First-principles data

According to DFT (PBEsol), BaMgIn3 (space group No. 119) (-0.5% biaxial strain parallel to (001)) (remark: without LO-TO splitting) has a highest zone-center phonon frequency of 199 cm⁻¹.
According to HSE06+BSE, SO2 (space group No. 4) (at 1.5 gigapascals) has a binding energy of the lowest direct exciton of 3.225 eV and an energy of the lowest bright exciton of 1.549 eV.
According to PET-OMAD-S (machine-learned potential), Cd4S3Te (space group Cm) has a shear modulus (Hill average) of 15.48 GPa, a Young's modulus (Hill average) of 42.31 GPa, a Poisson's ratio (Hill average) of 0.367, a longitudinal speed of sound in a polycrystal of 3.764 km/s, a transverse speed of sound in a polycrystal of 1.726 km/s and an elastic Debye temperature of 193.3 K.
According to DFT (PBEsol), YTaN2O (space group No. 26) has a theoretical smallest direct gap of 1.888 eV. Experiment gives YTaN2O (alloy, Pnma) a band gap of 2.1 eV (diffuse reflectance).